{"formula": "CsZnAs", "sg": "P6₃/mmc", "xc": "LDA", "bulk modulus [GPa]": 38}
{"formula": "Sr2GeSiN4", "sg": "I-4", "case": "on the lattice of Ca2GeSiN4", "xc": "optB88-vdW", "calculated smallest direct gap [eV]": 4.029}
{"formula": "β-Sn", "case": "uniaxially strained by +3% along [110], zero transverse strain", "xc": "HISS+SOC", "calculated band gap [eV]": 0.00, "expt.": "unstrained Sn (I41/amd): band gap 0 eV (a metal, no gap)"}
{"formula": "CsZn4BiAs2", "sg": "P4/mmm", "case": "at 1 GPa", "xc": "mBEEF", "volume [Å³ per atom]": 24.7}
{"formula": "PdTe₂", "sg": "P3̄m1", "xc": "HSE06+D3(BJ)", "remark": "without LO-TO splitting", "highest zone-center phonon frequency [cm⁻¹]": 199}
{"formula": "Li₂GeMoN₄", "sg": "I4̄", "xc": "r2SCAN", "volume [Å³ per atom]": 11.8}
{"formula": "ordered TiS₁.₅Se₀.₅", "sg": "P3̄m1", "xc": "optB88-vdW", "density of states within about 0.4 eV of the Fermi level [states/eV per atom]": 0.275}
{"formula": "InGa₄As₄P", "sg": "Imm2", "xc": "PET-MAD-S 1.6 (machine-learned potential)", "bulk modulus [GPa]": 64}
{"formula": "Ag₂ZnGeSeTe₃", "sg": "Cm", "xc": "r2SCAN", "volume [Å³ per atom]": 29.1}
{"formula": "HfNbRh₆", "sg": "P4/mmm", "xc": "rev-vdW-DF2", "density of states within about 0.2 eV of the Fermi level [states/eV per atom]": 0.632}
{"formula": "B20 CoSi", "case": "[110] axis strained uniaxially by +1.2%", "xc": "PET-OMat-S (machine-learned potential)", "energy relative to the unstrained cell [meV/atom]": 1.443, "uniaxial stress, positive in tension [GPa]": 3.480}
{"formula": "Mg₄SnSe₂Te₃", "sg": "R3m", "xc": "TASK", "mean electron effective mass [electron masses]": 0.31}
{"formula": "In₂Ga₂AsP₂Sb", "sg": "P2", "case": "pressurized to 0.5 GPa", "xc": "mBJ", "calculated band gap [eV]": 0.75}
{"formula": "ordered Hf₁.₅Ti₀.₅Pd", "sg": "P4mm", "case": "biaxial ε∥ = -0.8%, (001) plane", "xc": "TM", "density of states within about 0.2 eV of the Fermi level [states/eV per atom]": 0.668, "energy relative to the unstrained cell [meV/atom]": 0.798, "mean in-plane stress, positive in tension [GPa]": -0.876}
{"formula": "BaAlGaTe₄", "sg": "P4̄2m", "xc": "HISS", "transverse speed of sound in a polycrystal [km/s]": 1.698, "elastic Debye temperature [K]": 171.0}
{"formula": "ordered Mg₀.₂₅Zn₀.₇₅O", "sg": "P3m1", "case": "[0001] axis strained uniaxially by +2.25%", "xc": "PBEsol", "energy relative to the unstrained cell [meV/atom]": 2.188, "uniaxial stress, positive in tension [GPa]": 3.145}
{"formula": "IrNi", "sg": "Pmmn", "xc": "AM05", "transverse speed of sound in a polycrystal [km/s]": 2.956, "elastic Debye temperature [K]": 425.6}
{"formula": "ordered Si₀.₅Sn₀.₅", "sg": "Imm2", "xc": "PBEsol+D3(BJ)", "calculated band gap [eV]": 0.00}
{"formula": "Sc₂Te", "sg": "I4/mmm", "xc": "LDA", "calculated band gap [eV]": 0.00}
{"formula": "CuGe₂P₃", "sg": "Imm2", "case": "using the CuSi₂P₃ cell parameters", "xc": "LDA", "density of states within about 0.2 eV of the Fermi level [states/eV per atom]": 0.086}
{"formula": "Sc₃CoCu₂", "sg": "P2/m", "xc": "PBEsol", "lattice constant a [Å]": 4.520, "lattice constant b [Å]": 3.134, "lattice constant c [Å]": 7.083, "density [g/cm³]": 5.599, "mean distance to the nearest neighbour [Å]": 2.695, "mean distance from Co to its 8 nearest neighbours [Å]": 2.701}
{"formula": "Rb₃LuCl₆", "sg": "R3̄", "xc": "HISS", "remark": "without LO-TO splitting", "highest zone-center phonon frequency [cm⁻¹]": 272}
{"formula": "CuAgIn₄", "sg": "P4/mmm", "case": "using the AuAgIn₄ cell parameters", "xc": "LAK", "density of states within about 0.2 eV of the Fermi level [states/eV per atom]": 0.358}
{"formula": "LiFeBr₄", "sg": "I4̄", "xc": "SevenNet-0 (machine-learned potential)", "volume [Å³ per atom]": 35.3}
{"formula": "MgCN₂", "sg": "R3̄m", "case": "biaxial ε∥ = +1%, (112̄0) plane", "xc": "optB86b-vdW", "volume [Å³ per atom]": 11.0}
{"formula": "V₃CrB₂", "sg": "Fmm2", "xc": "r2SCAN", "formation energy [eV per atom]": -0.51}
{"formula": "SrZnAl₂O₅", "sg": "C2", "xc": "RPA@r2SCAN", "formation energy [eV per atom]": -2.82}
{"formula": "Cs₂TeBr₄I₂", "sg": "C2/m", "xc": "HSE06", "calculated band gap [eV]": 2.11, "expt.": "Cs2TeBr4I2 (alloy, Fm-3m): band gap 1.73 eV (300 K, UV-vis absorption)"}
{"formula": "rocksalt GaN", "xc": "PBEsol", "remark": "without LO-TO splitting", "highest zone-center phonon frequency [cm⁻¹]": 242, "expt.": "GaN (F-43m): highest zone-centre phonon 552 cm⁻¹"}
{"formula": "ordered MoSe₀.₅Te₁.₅", "sg": "Pm", "case": "[100] axis strained uniaxially by -1.5%", "xc": "HSE06+D3(BJ)", "calculated band gap [eV]": 0.00}
{"formula": "TiRh7", "sg": "Fm-3m", "xc": "HSEsol", "lowest optical phonon at the zone centre (negative if imaginary) [cm⁻¹]": 129.4}
{"formula": "Cu₂MnZrSe₄", "sg": "Fmm2", "xc": "HSE06", "calculated band gap [eV]": 2.13}